Computed values

ordered ScIn$_{0.5}$Ga$_{0.5}$Se$_3$ in R3, (0001) biaxial strain, ε = +1% by PBEsol => unit-cell parameter a 6.785 Å, lattice parameter c 17.88 Å, density 5.229 g cm⁻³, avg. NN distance r$_{NN}$ 2.629 Å, min. Se–1NN distance 2.598 Å, distance from selenium to the furthest atom in its first coordination sphere 2.829 Å
3C-SiC in F-43m by RPBE => relative energy E$_{rel}$ (reference: Cm structure) -739.5 meV per atom
Ga$_2$AlN$_3$ in Cm, uniaxial strain ∥ [100]: -1.5% by PBEsol => distance from gallium to the furthest atom in its first coordination sphere 1.957 Å, mean transverse strain ε$_{trans}$ 0.382 %
ZrSiC$_2$ in P3m1, at the lattice parameters of TaSiC$_2$ by PBEsol => avg. NN distance r$_{NN}$ 1.936 Å, mean distance between the zirconium site and the 4 closest atoms 2.092 Å
GST124, sheet, strained +1.5% along both in-plane axes by PBE (remark: doubtful) => ionisation energy 5.25 eV
ordered Sn$_{0.1}$Ge$_{0.9}$ in Imm2 by r2SCAN => distance from tin to the furthest atom in its first coordination sphere 2.632 Å
GeSiC2 in P3m1 by PBE => V/N 11.3 Å³/atom
ScLuF$_6$ in P2/m by PBEsol => isotropic shear modulus μ (Hill approximation) 43.17 GPa, E$_{VRH}$ 113.0 GPa, VRH Poisson's ratio 0.309, longitudinal sound velocity v$_l$ (polycrystalline) 5.375 km/s, S-wave velocity of the polycrystalline material 2.826 km/s
WTi$_3$Si$_4$ in Pm, uniaxial [100] strain of +1%, laterally clamped by PW91 => density of states N(E) averaged over approximately E$_F$ ± 0.2 eV 0.562 states/eV per atom
Ti$_3$Cu in Pm-3n by PBEsol => bulk elastic modulus 134 GPa
silver chromium disulfide in R3m, (0001) biaxial strain, ε = +2% by PBE => lowest zone-center optical phonon frequency (negative if imaginary) 30.11 cm-1
ordered MgS$_{0.5}$Se$_{0.5}$ in R-3m by PBEsol => V/N 18.8 Å³/atom
zirconium diselenide in P-3m1 by PBE+D3(BJ) => C$_{44}$ 15.18 GPa, VRH Poisson's ratio 0.204
Cu4InGa3O8 in P-3m1 by vdW-DF-cx => electron effective mass m* 0.45 m0
VNbC2 in P-6m2 by SevenNet-l3i5 (machine-learned potential) => bulk elastic modulus 245 GPa
InAlO$_3$ in R-3c by PBE (remark: doubtful: it includes the strain energy of another functional's geometry) => enthalpy of formation -2.13 eV atom⁻¹
CuWO$_3$ in Pm-3m by PBE => VRH Poisson's ratio 0.412
cubic perovskite CaSnO3 in Pm-3m by PBEsol => calculated energy band gap 1.67 eV [experimental value: CaSnO3 (orthorhombic perovskite, Pnma): band gap = 4.4 eV]
nickel hydride in P4$_2$/mmc by PBEsol => density 7.339 g cm⁻³, avg. NN distance r$_{NN}$ 1.641 Å, unit-cell parameter a 2.584 Å, lattice parameter c 4.045 Å, mean distance between the nickel site and the 4 closest atoms 1.641 Å
Y$_2$SnTiO$_6$ in R32 by MACE-MPA-0+D3(BJ) (machine-learned potential) => lowest zone-center optical phonon frequency (negative if imaginary) -297.7 cm-1
In4Sb3P in P-43m by PET-OMAD-S (machine-learned potential) => V/N 32.1 Å³/atom
InAlN2 in I-42d by GLLB-SC => calculated energy band gap 2.62 eV [experimental value: Al0.5In0.5N (alloy, wurtzite, P63mc): optical gap = 2.56 eV (film, sputtered on sapphire, degenerate n-type 10^20-10^21 cm-3, Burstein-Moss shifted)]
ordered Sc$_{0.5}$Al$_{1.5}$BN$_3$ in P3m1 by PET-MAD-S 1.6 (machine-learned potential) => lowest zone-center optical phonon frequency (negative if imaginary) -74.49 cm-1
tetragonal cesium superoxide in I4/mmm, under an applied pressure of 6 GPa by MACE-MPA-0 (machine-learned potential) (remark: without LO-TO splitting) => highest Γ-point phonon frequency 1206 cm-1 [experimental value: CsO2 (I4/mmm) at ambient pressure: highest zone-centre phonon = 1136 cm⁻¹ (single crystal, Raman)]